DFT results

crystal, space group, experiment, theory, mean atomic volume at T = 300 K from the PBEsol functional with lattice vibrations [Å³ per atom]
Pa₂CuSi₃, P6̄m2, -, "PBEsol, at 300 K with vibrations", 18.11
Al₂BC, R3̄m, -, "PBEsol, at 300 K with vibrations", 11.17
SrOsRhP₂, P3₂21, -, "PBEsol, at 300 K with vibrations", 18.18
DyTl₃, Pm3̄m, -, "PBEsol, at 300 K with vibrations", 25.86
Ho₂CBi, P6₃/mmc, -, "PBEsol, at 300 K with vibrations", 21.87
BaC₆, P6/mmm, -, "PBEsol, at 300 K with vibrations", 12.26
ZnSn(BO₃)₂, R3̄, -, "PBEsol, at 300 K with vibrations", 9.75
La₂ThBe₃Si₃, P6₃/mmc, -, "PBEsol, at 300 K with vibrations", 19.53
Cu₃Ge₄As₇, R3, -, "PBEsol, at 300 K with vibrations", 21.48
AcNbO₄, I4₁/a, -, "PBEsol, at 300 K with vibrations", 15.05
Dy₃Hg₂CdSn₂, Cmcm, -, "PBEsol, at 300 K with vibrations", 24.29
ZnAl7, Fm-3m, -, "PBEsol, at 300 K with vibrations", 16.31
NiIn2, I4/mcm, -, "PBEsol, at 300 K with vibrations", 18.39
SrZr₃N₄, R3̄m, -, "PBEsol, at 300 K with vibrations", 13.04
LaAg(CO3)2, R3, -, "PBEsol, at 300 K with vibrations", 12.48
cubic Laves phase LuCo2, Fd-3m, volume = 15.06 Å³/atom (diffraction), "PBEsol, at 300 K with vibrations", 14.14
BeB₂C₂, Pmmn, -, "PBEsol, at 300 K with vibrations", 7.80
AgZn, Pnma, AgZn (Pm-3m): volume = 15.72 Å³/atom (diffraction), "PBEsol, at 300 K with vibrations", 15.51
AlSiCN, P3m1, -, "PBEsol, at 300 K with vibrations", 10.51
Th3As4, I-43d, -, "PBEsol, at 300 K with vibrations", 24.41
LaIrSi3, I4mm, volume = 17.99 Å³/atom (diffraction), "PBEsol, at 300 K with vibrations", 17.93
cristobalite-like BPO₄, -, volume = 10.38 Å³/atom (diffraction), "PBEsol, at 300 K with vibrations", 10.81
Pr2BiN, P4/nmm, -, "PBEsol, at 300 K with vibrations", 26.31
HfAl4C4, P-3m1, -, "PBEsol, at 300 K with vibrations", 11.73